DFT results

- antiperovskite Ti3TlC, neutral point defect v_C, 35-atom host supercell, chemical potentials taken from the elemental phases: DFT (PBEsol) defect formation energy 2.72 eV
- silicon: Tersoff (force field) cell volume per atom 20.0 A^3/atom [expt.: volume = 20.02 Å³/atom (300 K, diffraction)]
- CaZn2As2 (space group P-3m1, trigonal), (11-20) facet, 8.4 Å thick: HSE06@PBE EA 3.03 eV
- MoSi2-type FeAl2 (space group I4/mmm), Sn substituting for Al, 1 in 18: DFT (PBE) net magnetic moment of the simulation cell (spin only) 1 μB, highest spin moment of any atom 0.200 μB
- tungsten sulfoselenide, isolated sheet: DFT (r2SCAN) (remark: doubtful: it includes the strain energy of another functional's geometry) mixing enthalpy ΔH_mix with respect to WSe2 and WS2 in the same 2D structure -0.671 meV atom⁻¹
- AgInSn (space group P3m1, trigonal): DFT (PBEsol) (remark: doubtful) electronic density of states near the Fermi level (within about 0.2 eV) 0.359 states/eV per atom
- PdNi (space group R-3m, rhombohedral), (10-10) facet, 6.1 Å thick: PW91 (remark: doubtful: it includes the strain energy of another functional's geometry) surface energy per unit area 1.60 J/m^2
- AlB3N4, isolated sheet: DFT (LDA) calculated bandgap energy 4.45 eV
- cubic boron arsenide (space group F-43m, cubic), (110) facet, 15.3 Å thick: DFT (LDA) EA 4.90 eV
- Hf3ZrN4 (space group R-3m, rhombohedral), (11-20) facet, 4.8 Å thick: DFT (PBE) vacuum work function 3.62 eV
- ZrTiSi2O8 (space group P-4m2, tetragonal): SevenNet-l3i5 (machine-learned potential) formation energy per atom -2.94 eV atom⁻¹
- WMoSi4 (space group C2/m), (100) surface, 7.8 Å film: DFT (PBEsol) vacuum work function 4.53 eV
- NbSn2S4Se2 (space group P3m1, trigonal), neutral point defect Sn_i, periodic cell with 36 atoms: PBE+D3(BJ) electronic density of states near the Fermi level (within about 0.4 eV) 0.364 states/eV per atom
- MoSeTe (space group Pnma, orthorhombic): DFT (LDA) formation energy per atom -0.38 eV atom⁻¹
- La2CuAl7 (space group P4mm, tetragonal), point defect Fe_Cu, 1 of 4 replaced: r²SCAN+rVV10 electronic density of states near the Fermi level (within about 0.4 eV) 0.346 states/eV per atom
- SnGe3Si2N8 (space group Pm, monoclinic), point defect C_N (site 1 of 8), x_C = 6.25%: HSE06@PBE calculated largest E_g near the Fermi energy 1.665 eV, calculated energy of the lowest unoccupied state relative to the highest occupied state 1.665 eV, net magnetic moment of the simulation cell (spin only) 1 μB, highest spin moment of any atom 0.232 μB